| crystal | symmetry | functional | volume [Å³ per atom] | measured |
|---|---|---|---|---|
| VF2 | P42/mnm | PBE | 12.7 | volume 12.44 Å³/atom (diffraction) |
| PdPtAu2 | R-3m | r2SCAN | 16.2 | - |